ZnCdW2O8 (P2) by PBE -> V/N 12.3 Å3/atom
GaAl2N2P (P21), +3% uniaxial strain along [100] by PBE -> V/N 13.8 Å3/atom
ordered ZnSe0.5Te0.5 (R3m) by PBEsol -> V/N 25.2 Å3/atom
DyLaNi2C4 (Amm2), +1.2% biaxial strain in the (001) plane by PBEsol -> V/N 12.8 Å3/atom
Sn2GeSiO8 (Cmmm), +2.4% uniaxial strain along [001] by rigid-ion Morse (force field) -> V/N 10.5 Å3/atom
Mg2ZnO3 (P3m1) by PBEsol -> V/N 11.9 Å3/atom
Ta (Im-3m) by SCAN -> V/N 17.5 Å3/atom [experiment: volume 18.01 Å³/atom (diffraction)]
Zr2AlN (P63/mmc) by PBEsol -> V/N 16.1 Å3/atom
Bi4PO4I (C2/m), -1% biaxial strain in the (010) plane by SevenNet-l3i5 (machine-learned potential) -> V/N 20.2 Å3/atom
TaNb4VN6 (P4/mmm) by PBEsol -> V/N 10.2 Å3/atom
Nb2W3 (Fmmm), +3% biaxial strain in the (001) plane by PET-MAD-S 1.6 (machine-learned potential) -> V/N 17.3 Å3/atom
delta-HAlO2 (Pmn21) by PBEsol+D3(BJ) -> V/N 6.9 Å3/atom [experiment: volume 7.05 Å³/atom (diffraction)]
MgZnAl4O8 (Cm), -1.5% biaxial strain in the (001) plane by r2SCAN -> V/N 9.6 Å3/atom
FePtNi (P3m1), +3% biaxial strain in the (0001) plane by optB86b-vdW -> V/N 13.4 Å3/atom
Sc2CoSiAs4 (P-6m2) by PET-OMat-S (machine-learned potential) -> V/N 23.8 Å3/atom
LiFe3Co2O8 (R3m) by PBE+U -> V/N 10.4 Å3/atom
Ta3VC4 (P21/m) by PET-OMAD-S (machine-learned potential) -> V/N 10.4 Å3/atom
CaVS3 (P4mm), spins alternating (100) planes by PBE -> V/N 21.5 Å3/atom
Pb2TiSnO6 (Fm-3m), +3% uniaxial strain along [001] by PBE -> V/N 13.4 Å3/atom
PtCoNi6 (P4/mmm) by SevenNet-l3i5 (machine-learned potential) -> V/N 11.5 Å3/atom
AgAuS (Cmcm) by LDA -> V/N 18.5 Å3/atom
ilmenite-type manganese metagermanate (R-3), -2.4% uniaxial strain along [0001] by PBEsol -> V/N 10.3 Å3/atom [experiment: unstrained MnGeO3 (Pbca): volume 12.20 Å³/atom (diffraction)]
TiSiS4 (P2) by LDA+U -> V/N 29.2 Å3/atom
TiTaAl6 (Cmmm), -1.5% biaxial strain in the (001) plane by PET-MAD-S 1.6 (machine-learned potential) -> V/N 15.2 Å3/atom
LuPb2NbO6 (P4/mmm) by PBEsol -> V/N 14.1 Å3/atom
Cd3SeTe2 (P3m1), P3m1 order with 33% unlike pairs by PBE -> V/N 34.2 Å3/atom
27R-SiC (R3m), +2% uniaxial strain along [1-100] by MACE-MPA-0 (machine-learned potential) -> V/N 10.7 Å3/atom [experiment: unstrained SiC (27-layer polytype, R3m): volume 10.34 Å³/atom (diffraction)]
MgCd2S2Se (P3m1) by PBEsol -> V/N 25.1 Å3/atom
Y2GeSiO7 (Cm) by r2SCAN -> V/N 13.6 Å3/atom
Ag2CuGe (P3m1), at 5 GPa by PET-MAD-S 1.6 (machine-learned potential) -> V/N 15.3 Å3/atom
Cu2V3S6Te (P-62m) by LDA -> V/N 15.6 Å3/atom
In2GaP2Bi (P3m1) by r2SCAN -> V/N 27.6 Å3/atom